CaAlSiN₃ in Cc by HSE06 -> calculated bandgap energy 4.73 eV; vs experiment: CaAlSiN3 (orthorhombic, Cmc21): band gap = 4.91 eV
Rb₂ThF₆ in P6̄2m by HSE06 -> calculated bandgap energy 8.72 eV
Pt₂B in Pnnm by r2SCAN -> calculated bandgap energy 0.00 eV
Zr₂Bi₂P in P3̄m1 by PBE -> calculated bandgap energy 0.00 eV
Ca₄IrAl₃Si₂ in Amm2 by r2SCAN -> calculated bandgap energy 0.00 eV
KTeF5 in Pbcm by DD-r2SCANH with spin-orbit coupling -> calculated bandgap energy 9.71 eV
Sc2HfO4I2 in P-3m1 by HSE06 -> calculated bandgap energy 2.67 eV
Lu₉Sc₃Ga₂₀O₄₈ in R32 by HSE06 -> calculated bandgap energy 5.27 eV
TlPO3 in C2221 by r2SCAN+rVV10 -> calculated bandgap energy 4.15 eV
anti-CdCl2-type Cs2O in R-3m by an optimally tuned hybrid with spin-orbit coupling -> calculated bandgap energy 2.63 eV; vs experiment: band gap = 2.1 eV (n-type, approximate)
PdSnF₈ in C2/m by DD-r2SCANH with spin-orbit coupling -> calculated bandgap energy 4.71 eV
La₂O₂Te in I4/mmm by r2SCAN+rVV10 -> calculated bandgap energy 2.46 eV
LiScO₂ in I4₁/amd by HSE06 -> calculated bandgap energy 5.75 eV
Ru2Ga2Al in I4/mmm by r2SCAN -> calculated bandgap energy 0.00 eV
Ba₂PbUO₆ in P2₁/c by r2SCAN -> calculated bandgap energy 1.61 eV
CsBO2 in Cmc21 by HSE06 -> calculated bandgap energy 5.47 eV
LuBN₂ in R3̄m by r2SCAN+rVV10 -> calculated bandgap energy 3.04 eV
TiBrCl in P-3m1 by HSE06+D3 -> calculated bandgap energy 1.71 eV
Rh3SnSi2 in Cmcm by r2SCAN -> calculated bandgap energy 0.00 eV
VS in Pmmn by r2SCAN+rVV10 -> calculated bandgap energy 0.61 eV
defect chalcopyrite HgAl2Se4 in I-4 by HSE06 -> calculated bandgap energy 2.40 eV
MgAl2O4 spinel in Fd-3m by r2SCAN+rVV10 -> calculated bandgap energy 6.19 eV
SnSi₂O₆ in C2 by HSE06 -> calculated bandgap energy 5.31 eV
GaAl₃O₆ in R3 by HSE06 -> calculated bandgap energy 6.82 eV; vs experiment: GaAl3O6 (alloy, R-3c): band gap = 7.88 eV (film, XPS energy-loss onset)
NaTe₂O₄Cl in P4/mmm by QSGW -> calculated bandgap energy 2.62 eV
Ba₂Au in P3̄m1 by PBE -> calculated bandgap energy 0.00 eV
YAlF₆ in R3̄ by HSE06 -> calculated bandgap energy 10.21 eV
AcGaSi in P2₁3 by r2SCAN -> calculated bandgap energy 0.00 eV
ZrPtSi in F-43m by r2SCAN -> calculated bandgap energy 1.50 eV
MoRe2Se4 in P-1 by HSE06 -> calculated bandgap energy 1.71 eV
Pb₃TiO₆ in R3 by HSE06 -> calculated bandgap energy 2.43 eV
ZnAl2O4 spinel in Fd-3m by PBEsol -> calculated bandgap energy 3.98 eV